Simulation summary

Formula & Symmetry & System & experimental value & Functional & Remark & Result \\
\hline
Ta & Im-3m & - & volume = 18.01 Å³/atom (diffraction) & vdW-DF-cx & - & volume 18 Å³/atom \\
SnMoS$_4$ & P$\bar{6}$m2, #187 & (0001) in-plane biaxial strain of +1% & - & PBE+D3(BJ) & - & energy relative to the unstrained cell 2.686 meV/atom; mean in-plane stress, positive in tension 2.287 GPa \\
simple cubic elemental antimony & - & - & - & PBE+D3(BJ) & doubtful & density of states within about 0.2 eV of the Fermi level 0.493 states/eV per atom; energy relative to the R-3m structure 47.48 meV/atom \\
LiIn$_3$ & Pm$\bar{3}$m, #221 & - & - & DFT (r2SCAN) & - & lowest optical phonon at the zone centre (negative if imaginary) 61.51 cm⁻¹ \\
Ag$_2$Sn$_3$ & P$\bar{3}$m1, #164 & - & - & vdW-DF & doubtful: it includes the strain energy of another functional's geometry & formation energy 0.2 eV/atom \\
Zr$_3$Nb$_2$C$_5$ & I4/mmm, #139 & at a pressure of 10 GPa & - & LAK & - & density of states within about 0.2 eV of the Fermi level 0.254 states/eV per atom \\
omega-phase titanium & - & - & - & DFT (PBE) & - & lowest optical phonon at the zone centre (negative if imaginary) 136.4 cm⁻¹ \\
wurtzite SiGe & - & ε_[11$\bar{2}$0] = -1.5%, uniaxial & - & Tersoff (force field) & - & lowest optical phonon at the zone centre (negative if imaginary) 126.6 cm⁻¹ \\
CdSnO3 & Pnma & - & - & PBE+D3 & doubtful: it includes the strain energy of another functional's geometry & energy relative to the R32 structure -11.33 meV/atom \\
LaYTa$_2$O$_8$ & C2, #5 & under biaxial strain of +1.5% in the (001) plane, other dimensions fixed & - & DFT (PBE) & - & mean distance to the nearest neighbour 1.986 Å; shortest distance from O to its first shell of neighbours 1.871 Å; longest distance from O to its first shell of neighbours 1.946 Å \\
CoGa2O4 & Fd-3m & +2% uniaxial strain along [110] & - & DFT (PBE) & - & electron effective mass 0.33 m_e \\
GaAlN2 & P3m1 & +2% uniaxial strain along [1-100], other dimensions held & - & DFT (PBE) & - & computed band gap 2.4 eV \\
LaCuZn & Imm2, #44 & - & - & DFT (PBE) & - & volume 21 Å³/atom \\
ZnGeAl & P4mm, #99 & - & - & DFT (PBE) & - & volume 18 Å³/atom \\
distrontium copper trioxide & Immm, #71 & (001) in-plane biaxial strain of +1% & unstrained Sr2CuO3 (Immm): volume = 14.54 Å³/atom (diffraction) & PET-OMat-S (machine-learned potential) & - & volume 15 Å³/atom \\
AgMnV$_2$O$_6$ & Cmcm, #63 & - & - & PBE+U & - & largest spin moment on one atom 4.620 μB \\